According to r2SCAN+rVV10, K2MnI5 [I4mm] has a highest spin moment of any atom of 4.084 μ_B.

At the DFT-LDA level, lead at the titanium position (Pb_Ti) in cubic Al2OTi6 [Fm-3m] (1 out of 24) (remark: doubtful: it includes the strain energy of another functional's geometry) shows a ΔE_sub of 2.65 eV.

At the DFT (PBEsol) level, a (11-20) film of CF2Y2 (slab thickness of about 7 Å, indexed in the ordered cell, Y atoms nearest the surface replaced with Sc) shows an ionization potential of 3.96 eV.

According to WC, the (110) surface of W5Mo3 [P4/mmm] (11.1 Å film) (remark: doubtful) has a density of electronic states g(E) within roughly 0.2 eV on either side of the Fermi level of 0.774 states/eV per atom.

At the PET-OMAD-S (machine-learned potential) level, the (11-20) facet of hexagonal C2GeSZr4 [P-6m2] (t_film = 8.4 Å) shows an E_surf of 2.21 J/m².

At the DFT-LDA level, the (0 0 1) facet of monoclinic CuNi [C2/m] (t_film = 3.8 Å) shows a density of electronic states g(E) within roughly 0.2 eV on either side of the Fermi level of 1.869 states/eV per atom, a spin polarization near the Fermi level of -46.02 % and a highest spin moment of any atom of 0.223 μ_B.

At the N12 level, a neutral indium antisite on the tin site (In_Sn) in orthorhombic Ba5In2Sn [Fmmm] (32 atoms/cell) shows a density of electronic states g(E) within roughly 0.4 eV on either side of the Fermi level of 1.179 states/eV per atom.

According to optPBE-vdW, a (001) film of Bi4Sc5Se (slab thickness of about 15 Å, indexed in the ordered cell, Bi atoms nearest the surface replaced with Sb) has a density of electronic states g(E) within roughly 0.2 eV on either side of the Fermi level of 0.283 states/eV per atom.

According to r2SCAN meta-GGA, silver at the magnesium position (Ag_Mg) in orthorhombic Cu2MgS4Si [Pmn21] (1 out of 4) has a computed largest spacing between adjacent energy levels near the Fermi level of 2.269 eV and a computed electronic gap between occupied and empty levels of 0.000 eV. Measurements on undoped Cu2MgS4Si (Pmn21) find a band gap of 3.2 eV (powder, UV/Vis/NIR diffuse reflectance).

At the MS-PBEl level, the (1 0 0) facet of tetragonal ClFRb [I4/mmm] (t_film = 7.9 Å) shows an electron affinity χ of 2.23 eV.

At the r2SCAN+SOC level, scandium at the germanium position (Sc_Ge) (7-fold site) in orthorhombic Ge2Pt3 [Cmcm] (1 out of 12) (remark: doubtful: it includes the strain energy of another functional's geometry) shows a ΔE_sub of -1.25 eV.

At the r2SCAN meta-GGA level, tetragonal CuGe2IrLa [I-4m2] shows a formation energy of -0.64 eV per atom.

At the DFT (PBEsol) level, Zr2IrPtSi2 [Pmn21] shows a density of electronic states g(E) within roughly 0.4 eV on either side of the Fermi level of 0.486 states/eV per atom.

According to r2SCAN meta-GGA, gallium at the tin position (Ga_Sn) in monoclinic ordered Sn0.125Si0.875 [P21/m] (1 out of 8) has a density of electronic states g(E) within roughly 0.4 eV on either side of the Fermi level of 0.113 states/eV per atom.

According to TM, a neutral carbon monovacancy (V_C) (site 2 of 3) in rhombohedral C5Hf4Mo [R-3m] (30-atom supercell, referenced to the pure elements) (remark: doubtful: it includes the strain energy of another functional's geometry) has a formation enthalpy of 1.62 eV.

At the PET-OMat-S (machine-learned potential) level, monoclinic CrFeNb2Ru2 [C2/m] shows a volume per atom of 14.6 Å3/atom.

According to SevenNet-l3i5 (machine-learned potential), chromium at the tin position (Cr_Sn) in rock-salt tin monotelluride (1 out of 16) has a ΔE_sub of 0.79 eV.

At the r2SCAN meta-GGA level, the (1 1 0) facet of cubic Br6CrCs2K [Fm-3m] (t_film = 11.8 Å) shows a highest spin moment of any atom of 2.955 μ_B.

At the HSE06 hybrid DFT level, the (1 0 0) facet of tetragonal BaNa2Se4Si [I-42m] (t_film = 11.1 Å) shows an E_surf of 0.30 J/m².

At the TM level, a neutral O interstitial in Y3Ir2Ga9 [C2/m] (28-atom cell) shows a density of electronic states g(E) within roughly 0.4 eV on either side of the Fermi level of 0.268 states/eV per atom.

At the r2SCAN meta-GGA level, platinum at the ruthenium position (Pt_Ru) in monoclinic BGaRu2 [C2/c] (1 out of 12) shows a ΔE_sub of 0.26 eV.

At the HSE06 hybrid DFT level, the (110) surface of CaMgY2 [P4/mmm] (10.6 Å film) shows a density of electronic states g(E) within roughly 0.2 eV on either side of the Fermi level of 0.839 states/eV per atom.

At the MACE-MPA-0 (machine-learned potential) level, Sn2ZrTiO6 [I4mm] (remark: doubtful: it relaxed to a cell whose proportions differ from the given one's by over 8%) shows a formation energy of -2.49 eV per atom.

According to vdW-DF-C09, orthorhombic BaCu3O4 [Cmmm] has a density of electronic states g(E) within roughly 0.4 eV on either side of the Fermi level of 0.361 states/eV per atom and a highest spin moment of any atom of 0.001 μ_B.